A neutral platinum antisite on the copper site in Ca₂CuPt₃ (R3̄m) (24-atom supercell) was studied in HSE06, where its density of states within about 0.4 eV of the Fermi level equals 0.416 states/eV per atom.
Within PBEsol, the (010) surface plane of Cu₄La₃Ru₂ (C2/m) (d_slab = 4.2 Å) is found to have a surface energy of 1.15 J/m2.
Within r2SCAN, the (10-10) surface of Pb5SnS4Se2 (P-3m1) (7.3 Å film) is found to have an electron affinity of 4.02 eV.
A neutral Rb vacancy (site 2 of 2) in Rb2Po3 (Cc) (30-atom cell) was studied in r2SCAN, where its calculated widest gap near the Fermi level equals 0.416 eV and its calculated gap between filled and empty levels equals 0.000 eV.
Within PBEsol+DMFT, substitutional silver on the gold site (next to 12 Au) in Au₇Pd (Fm3̄m) (x_Ag = 3.57%) is found to have a largest lasting moment of a d shell in the paramagnet of 0.015 μB and a largest instantaneous moment of a d shell of 0.600 μB.
A (110) film of Sr2Au2Bi (about 14 Å thick (on the ordered crystal's own axes), with Ba for the outermost Sr) was studied in HSE06, where its calculated band gap equals 0.00 eV.
Within r²SCAN+D3(BJ), substitutional silver on the arsenic site in β-As₂Te₃ (substitution level 1/14) is found to have a lattice constant a of 4.034 Å, a lattice constant c of 29.47 Å, a mean distance from the doped site to its 6 nearest neighbours of 2.935 Å and a change in volume per atom of -1.387 %.
Substitutional aluminum on the indium site (next to 3 Co and 3 Cu) in CoCuIn₃ (P3m1) (substitution level 1/18) was studied in SG4, where its density of states within about 0.4 eV of the Fermi level equals 0.426 states/eV per atom.
Within PBEsol, the (112̄0) surface plane of F₆RaSn (R3̄) (d_slab = 3.8 Å) is found to have a surface energy of 0.24 J/m2.
A neutral hydrogen vacancy in heterogenite-3R (CoHO₂) (64-atom supercell) was studied in HSE06 (remark: doubtful: the cell's symmetry or starting geometry may have kept it from a lower structure), where its calculated widest gap near the Fermi level equals 2.421 eV, its calculated gap between filled and empty levels equals 1.285 eV and its largest spin moment on one atom equals 0.325 μB.
Within Stillinger-Weber (force field), ordered Cd₀.₆Hg₀.₄Se₀.₂Te₀.₈ (R3m) is found to have a bulk modulus of 44 GPa.
The (100) surface plane of ordered Mg₀.₄Zn₀.₆S (I4̄m2) (d_slab = 5.8 Å) was studied in GAM, where its electron affinity equals 3.42 eV.
A slab cut parallel to the (001) plane of Ni₄Rh₃ (slab thickness ca. 12 Å, Miller indices {100} in the underlying cubic lattice, Ir substitution at the outermost Rh positions) was studied in PBEsol, where its mean distance to the nearest neighbour equals 2.500 Å, its height between the outermost atoms equals 10.28 Å and its distance from a replaced site to the nearest atom of the rest of the film equals 2.520 Å.
GeMg₂P₄Pb (I4̄) was studied in r2SCAN, where its density equals 3.890 g/cm³, its mean distance to the nearest neighbour equals 2.421 Å, its lattice constant a equals 5.846 Å, its lattice constant c equals 11.30 Å and its mean distance from Mg to its 4 nearest neighbours equals 2.543 Å.
Within AM05+U, trirutile-type NiO₆Ta₂ is found to have a largest spin moment on one atom of 1.789 μB. Measurements on it find an ordered moment of 1.6 μB (for Ni, 1.5 K, neutron powder diffraction).
Neutral fluorine in an interstitial position in ordered CsBr₀.₆I₀.₄ (C2/m) (30-atom supercell) was studied in r²SCAN+D3(BJ)-ATM, where its net spin moment of the cell equals 1 μB and its largest spin moment on one atom equals 0.175 μB.
N substituting for O in RaB2SnO6 (R-3) (1 in 18) was studied in DD-r²SCANH, where its calculated widest gap near the Fermi level equals 5.482 eV, its calculated gap between filled and empty levels equals 5.482 eV, its net spin moment of the cell equals 1 μB and its largest spin moment on one atom equals 0.532 μB.
Within MS1, neutral helium in an interstitial position in GeWZr (Pnma) (relative to the pure elements, supercell of 24 atoms) (remark: doubtful: it includes the strain energy of another functional's geometry) is found to have a formation energy of 4.23 eV.
Within r2SCAN, substitutional cadmium on the indium site (site 2 of 3) in Ag₂In₅ (I4/mmm) (substitution level 1/25) (remark: doubtful: the k-mesh, or the interpolation on it, may be too coarse) is found to have a lattice constant a of 3.209 Å and a lattice constant c of 31.49 Å.
Within r²SCAN+SOC, substitutional silicon on the aluminum site in AlSn₃Zr₅ (P6₃/mcm) (substitution level 1/4) is found to have a density of states within about 0.4 eV of the Fermi level of 0.611 states/eV per atom.
A neutral iridium antisite on the ruthenium site (site 1 of 2) in Al₄CuIrRu₂ (P4/mmm) (32-atom supercell) was studied in HSE06, where its density of states within about 0.4 eV of the Fermi level equals 0.183 states/eV per atom.
Substitutional antimony on the platinum site in CaF₆Pt (R3̄) (substitution level 1/4) was studied in HSE06, where its calculated widest gap near the Fermi level equals 2.570 eV, its calculated gap between filled and empty levels equals 1.463 eV, its net spin moment of the cell equals 1 μB and its largest spin moment on one atom equals 0.420 μB.
Within r²SCAN+rVV10, Ca₂InIrN (P4/mmm) is found to have a density of states within about 0.4 eV of the Fermi level of 0.421 states/eV per atom.
Within PBEsol, Ba₃BiCl₃Sb₂Sr₃ (Cm) is found to have a longitudinal speed of sound in a polycrystal of 2.756 km/s, a transverse speed of sound in a polycrystal of 1.479 km/s and an elastic Debye temperature of 148.9 K.